With HSE06, we obtain for tetratitanium heptoxide (Ti₄O₇) (P1̄) (geometry optimized at the r²SCAN+U level) a theoretical band gap of 1.23 eV. In the lab, Ti4O7 (phase not stated) shows an optical gap of 0.25 eV (low-temperature phase, approximate, optical absorption onset).

Calculations on α-cobalt diiodide with revPBE (remark: it relaxed far from the starting structure) yield a volume per atom of 45.0 Å³ per atom.

With HSE06, we obtain for B20 chromium monosilicide a lattice parameter a of 4.661 Å. As measured, it has a = 4.629 Å (cubic B20, X-ray diffraction).

With HSE06+D3, we obtain for rubidium carbonate (Rb₂CO₃) (P2₁/c) a theoretical direct gap Eg^dir of 5.56 eV.

With optB88-vdW, we obtain for Li₂SO₄·H₂O (P2₁) a volume per atom of 10.2 Å³ per atom. In experiments on Li2SO4·H2O (P21), the volume is 10.33 Å³/atom (diffraction).

Calculations on sodium indium telluride (NaInTe₂) (I4/mcm) with r2SCANh yield a theoretical band gap of 1.53 eV.

Calculations on cesium mercury sulfide (Cs₂Hg₆S₇) (P4₂nm) with r2SCAN yield a volume per atom of 28.1 Å³ per atom. Measurements on it find a volume of 27.62 Å³/atom (215 K, diffraction).

With PBEsol, we obtain for the Zr-Sn compound Zr₅Sn₃ (P6₃/mcm) a formation energy per atom of -0.64 eV atom⁻¹. When Zr5Sn3 (P63/mcm) is measured, the formation enthalpy is -569.6 kJ/mol, or -0.7379 eV/atom (direct synthesis calorimetry).

Calculations on AsSeI (P2₁/c) with r2SCAN+rVV10 yield a cohesive energy E_coh of 2.59 eV atom⁻¹.

With vdW-DF3-opt2, we obtain for yttrium nickel borocarbide (YNi₂B₂C) (I4/mmm) a longitudinal wave velocity vl of 6.88 km/s, a speed of sound (shear) of 3.51 km/s and a Debye temperature of 526 K. In experiments on it, the Debye temperature is 489 K (calorimetric, specific heat).

With revPBE+D3, we obtain for beta-brass (CuZn) (Pm3̄m) a volume per atom of 12.0 Å³ per atom. Experimentally, it has a volume of 12.77 Å³/atom (diffraction).

Calculations on L12 ScAl3 (Pm-3m) with revPBE yield a modulus of elasticity in shear (isotropic) of 67.2 GPa, an aggregate Young's modulus of 159 GPa, an orientation-averaged Poisson's ratio of 0.183, a C11 of 173 GPa, a C12 of 38.9 GPa and a C13 of 38.9 GPa. Experimentally, it has a shear modulus of 68 GPa (L1_2, 298 K), a Young's modulus of 164.2 GPa (polycrystal, ultrasonic pulse echo) and a Poisson's ratio of 0.22 (L1_2, 298 K).